Simulation summary

Crystal; Space group; Case; Method; Remark; Volume [Å³ per atom]; observed
orthorhombic MnO3Pb2; Immm; -; r2SCAN; not the ground state; 16; -
orthorhombic Au4InSn3; Pmm2; -; HSE06; -; 23; -
MoPt2-type Pt2V; Immm; -0.75% biaxial strain in the (010) plane; HSEsol; -; 14; unstrained Pt2V (Immm): volume 14.39 Å³/atom (diffraction)
hexagonal MoNiRu2; P-6m2; at 6 GPa; MS1; -; 13; -